compound & symmetry & system & observed & theory & remark & result \\
\hline
Cs2AgYCl6 & #225 & - & - & PBE & without LO-TO splitting & ω_max(Γ) 275 cm^-1 \\
HfNbN2 & Imma & - & - & PBEsol & - & cell volume per atom 11 Å3/atom \\
ZrSi3Ge4 & #156 & - & - & SevenNet-0 (machine-learned potential) & - & formation energy from the elements 0.1 eV atom⁻¹ \\
Ga5InP6 & #156 & - & - & GFN1-xTB (tight binding) & - & min. optical phonon freq. at Γ (imag. as negative) 39.53 cm^-1 \\
Cr4AlPbC2 & #187 & - & - & PBE & - & net magnetization 0.3 μ_B/atom \\
InGa2BN4 & #8 & at 5 GPa & - & PBEsol & - & longest B–X distance (X = first-shell neighbor) 1.780 Å; ΔV/V_0 -2.564 % \\
Ca2MgH4P2O10 & P-1 & - & - & r²SCAN & - & m_e* 0.48 mₑ \\
Gd2SiWO8 & #82 & at 2 GPa & - & PBEsol & - & net magnetization 1.2 μ_B/atom \\
MoW3 & #10 & - & - & PBEsol & - & DOS within ~0.2 eV of E_F 0.489 states/eV per atom; average v_F 7.222 10⁵ m/s \\
orthorhombic GeTe & - & - & GeTe (Fm-3m): volume 27.27 Å³/atom (diffraction) & rev-vdW-DF2 & - & cell volume per atom 27 Å3/atom \\
HfO2 & P42/nmc & - & - & LDA & - & ΔE relative to P21/c 38.18 meV/atom \\
Pb2CrTaO6 & #225 & - & - & r²SCAN & - & highest spin magnetic moment among all atomic sites 2.800 Bohr magnetons \\
CuGaSiO4 & Cc & -1.5% biaxial strain in the (001) plane & - & PBE & - & E_strain 2.572 meV/atom; average in-plane normal stress (+ tensile, − compressive) -2.402 GPa \\
CsYMoWO8 & #156 & on the lattice of CsScMoWO8 & - & PBE & - & calculated smallest valence-to-conduction band gap at the same k-point 4.226 eV \\
TiV4Si3 & I4/mcm & -1.2% biaxial strain in the (001) plane & - & PBE & doubtful: the average over energy may be far from the value at the Fermi level itself, and can even change the other way & DOS within ~0.4 eV of E_F 0.862 states/eV per atom \\
Hf3Ni2Si3 & #63 & +2.4% biaxial strain in the (100) plane & - & PBEsol & - & DOS within ~0.4 eV of E_F 0.498 states/eV per atom; E_strain 15.13 meV/atom; average in-plane normal stress (+ tensile, − compressive) 6.676 GPa \\
Sc2Se2Te & #160 & - & - & optB88-vdW & - & cell volume per atom 26 Å3/atom \\
WCrSiN & Pmm2 & - & - & revPBE & doubtful & formation energy from the elements -0.1 eV atom⁻¹ \\
cubic BaZrO3 & - & - & smallest direct gap 4.86 eV (cubic perovskite, UV-visible transmittance) & rVV10 & - & calculated smallest valence-to-conduction band gap at the same k-point 3.443 eV \\
CrMoN2 & #164 & -2.25% biaxial strain in the (11-20) plane & - & optB88-vdW & doubtful & DOS within ~0.2 eV of E_F 0.663 states/eV per atom; average v_F 4.355 10⁵ m/s \\
Rb2NaSbI6 & P4/mmm & on the lattice of Rb2AgSbI6 & - & PBEsol & - & calculated band gap E_g 0.0 eV \\
RuSe2 & Pnnm & - & RuSe2 (Pa-3): volume 17.41 Å³/atom (diffraction) & PBEsol & - & cell volume per atom 18 Å3/atom \\
α-PbO & #129 & - & c = 5.023 Å (300 K, diffraction) & r2SCAN+D3(BJ) & doubtful & length of lattice vector c 5.033 Å \\
Hf3TiN2 & Amm2 & - & - & PBEsol & - & DOS within ~0.2 eV of E_F 0.439 states/eV per atom \\
Sr2HfTiO6 & #123 & +4.5% biaxial strain in the (110) plane & - & PBE & - & m_e* 0.75 mₑ \\
Ge3Si3N8 & #5 & +1.2% biaxial strain in the (010) plane & - & PBE & - & longest Ge–X distance (X = first-shell neighbor) 1.892 Å; (010) out-of-plane strain -1.233 % \\
Pd & #225 & - & volume 14.71 Å³/atom (diffraction) & PW91 & - & cell volume per atom 15 Å3/atom \\
NaNbO3 & #160 & -1.5% biaxial strain in the (0001) plane & unstrained NaNbO3 (Pbcm): smallest direct gap 4.45 eV (295 K, spectroscopic ellipsometry) & GW (G0W0@PBE) & - & calculated smallest valence-to-conduction band gap at the same k-point 4.816 eV \\
SbGaS3 & R3c & at 0.5 GPa & - & PBEsol & doubtful & m_e* 0.88 mₑ \\
chalcopyrite ZnGeAs2 & I-42d & -1% biaxial strain in the (110) plane & unstrained ZnGeAs2 (I-42d): volume 22.40 Å³/atom (diffraction) & PBEsol & - & cell volume per atom 22 Å3/atom \\
BiFe2SbO6 & #8 & +2% biaxial strain in the (100) plane & - & SevenNet-0 (machine-learned potential) & - & E_strain 3.986 meV/atom; average in-plane normal stress (+ tensile, − compressive) 2.173 GPa \\
HfSnO4 & #123 & on the lattice of HfTiO4 & - & PBEsol & - & m_h* (harmonic average over directions) 0.858 mₑ \\